First-principles data

tantalum sulfide TaS2, Ta-site In in a sheet, with 25% indium / GGA-PBE / density of states N(E) averaged over approximately E_F ± 0.4 eV: 0.384 states/eV per atom
Sb4SeTe5 (Cm) / PET-OMat-S (machine-learned potential) / lowest Γ-point phonon frequency excluding acoustic modes (imaginary reported as negative): 38.02 cm^-1
InBAlAs3 (Imm2), (100) surface, 3.8 Å film / r²SCAN / E_surf: 0.5 J m⁻²
indium gallium oxide InGaO3 (R3c) / GGA-PBEsol / V/N: 11 Å3/atom; vs observed: InGaO3 (P63/mmc): volume 11.42 Å³/atom (diffraction)
TaNbAsP(010) surface (Imm2), 6.8 Å thick film / r²SCAN / mean nearest-neighbor separation: 2.510 Å / film thickness measured between the outermost atomic centers: 5.592 Å / shortest interatomic distance: 2.460 Å
MnFeTe2 (P-3m1), (11-20) surface, 6.1 Å film / PET-OMat-S (machine-learned potential) / E_surf: 0.5 J m⁻²
orthorhombic PdS2 (Pbca), S-site Cl, on 1 of 16 sublattice sites / DFT-LDA (remark: doubtful: it includes the strain energy of another functional's geometry) / ΔE_sub: 0.4 eV
6R-CaSi2 (R-3m), Sn substituting for Si (site 1 of 2), 1 in 16 / GGA-PBEsol / ΔE_sub: 0.5 eV
Mo4S5Se3 (P3m1) / HSE06@PBE / calculated largest energy gap near the Fermi level: 1.012 eV / calculated E_gap (HOMO-LUMO): 1.012 eV
PdNi intermetallic (C2/m), (100) surface, 4.3 Å thick film / GGA-PBE / density of states N(E) averaged over approximately E_F ± 0.2 eV: 1.758 states/eV per atom / spin polarisation in the vicinity of the Fermi level: -79.65 % / maximum atom-resolved spin moment: 0.962 μB
CoAl intermetallic (P4/mmm), Al-site Ge, (001)-oriented, in-plane biaxial strain of -0.5%, 1 of 16 sites doped / GGA-PBE (remark: doubtful) / density of states N(E) averaged over approximately E_F ± 0.4 eV: 0.499 states/eV per atom / spin polarisation in the vicinity of the Fermi level: 8.24 % / net μ_spin per cell: 1.015 μB
SnSi5C6 (P3m1), neutral Si interstitial, 48-atom cell, from the pure elements / r²SCAN (remark: doubtful) / defect formation enthalpy ΔH_f: 7.4 eV
Zr4Co4BiSb3 (P-43m) / GGA-PBE / calculated density: 8.479 g/cm³ / mean nearest-neighbor separation: 2.642 Å / lattice parameter a: 6.128 Å / Bi–neighbour distance averaged over the 4 closest atoms: 2.688 Å / Sb–neighbour distance averaged over the 4 closest atoms: 2.642 Å
cadmium lead oxide CdPbO2 (P4mm), two-dimensional crystal, 2-layer / PBE0@PBE (remark: doubtful) / E_vac − E_VBM: 5.3 eV
PaPt3 intermetallic (P6_3/mmc) / MACE-MPA-0 (machine-learned potential) / lowest Γ-point phonon frequency excluding acoustic modes (imaginary reported as negative): 68.38 cm^-1
Si4GeC2Sn (Pm) / PET-MAD-S 1.6 (machine-learned potential) / formation energy per atom: 0.4 eV/atom